Calculated properties

With vdW-DF-C09, we obtain for a neutral Ta vacancy in TaMoS3Se (P3m1) (24-atom cell, from the pure elements) (remark: doubtful: it includes the strain energy of another functional's geometry) a formation enthalpy of 5.51 eV.
Calculations on a free-standing 2D crystal of Sb4S3Se3 (Pmn21) (2 layers thick) with PBE+D3(BJ) yield an energy of cleavage of 0.56 J/m².
Calculations on a neutral N interstitial in Cu2As (P4/nmm) (24-atom cell) with DFT-PBEsol yield a mean density of states in a window of roughly ±0.4 eV centred on E_F of 0.324 states/eV per atom.
Calculations on a free-standing 2D crystal of BiSbSe2Te (R3m) (2 layers thick) with HSE06@PBE yield an E_vac − E_VBM of 5.46 eV.
With DFT (LDA), we obtain for SnSi2 (Imma) a calculated band gap E_g of 0.00 eV.
Calculations on the (110) surface of zinc-blende GaAs (F-43m) (4.0 Å film) with DFT-PBE (remark: doubtful: it includes the strain energy of another functional's geometry) yield a γ_surf of 0.44 J/m². Experimentally, it has a surface energy of 0.73 J/m² (single crystal, (110) face, indentation bend fracture).
With DFT-PBE, we obtain for fluorite CdF2 a calculated smallest valence-to-conduction band gap at the same k-point of 3.430 eV. In experiments on CdF2 (Fm-3m), the smallest direct gap is 8.7 eV.
With SevenNet-0 (machine-learned potential), we obtain for Mo2AsP (Pmn21) a lowest zone-center optical phonon frequency (negative if imaginary) of 82.64 1/cm.
With DFT-PBE, we obtain for a neutral arsenic vacancy defect (next to 3 Al and 1 Ga) in Al2GaPAs2 (P3m1) (biaxially strained by +1.5% in the (0001) plane (ordered-cell indices), supercell of 24 atoms) (remark: doubtful: the moment doesn't fit the electron count, so bands are partly filled on this k-mesh) a total magnetic moment per cell of 0.887 μB and a max. atomic spin moment m_s of 0.063 μB.
With mBJ, we obtain for Hf2PbBaO6 (P4/mmm) an effective mass of electrons of 0.72 m_0.
With DFT-PBEsol, we obtain for the (100) surface of Li2Au5 (C2/m) (14.0 Å film) an average nearest-neighbor distance of 2.722 Å, a height difference between the highest and lowest nuclei in the film of 13.13 Å and a minimum atomic pair distance r_min of 2.658 Å.
Calculations on Ni4CoGd (Cmmm) with PET-OMat-S (machine-learned potential) yield a transverse wave speed c_T in a polycrystalline solid of 2.695 km/s and a θ_D^el of 374.3 K.
Calculations on AgNO2 (Imm2) with HSE06@PBE yield a calculated band gap E_g of 2.95 eV.
Calculations on the InYTeSe(11-20) surface (R3m) (8.4 Å thick) with DFT-PBEsol yield an E_vac − E_VBM of 4.15 eV.
Calculations on InGaMgO4 (R3m) with DFT-PBEsol yield a crystallographic density D_x of 5.542 g cm⁻³, an average nearest-neighbor distance of 1.988 Å and an average distance from Mg to its 4 nearest neighbors of 1.984 Å.
Calculations on Nb2ZrCaO8 (C2) with DFT-PBEsol yield a calculated largest spacing between adjacent energy levels near the Fermi level of 3.149 eV and a calculated electronic gap between occupied and empty levels of 3.149 eV.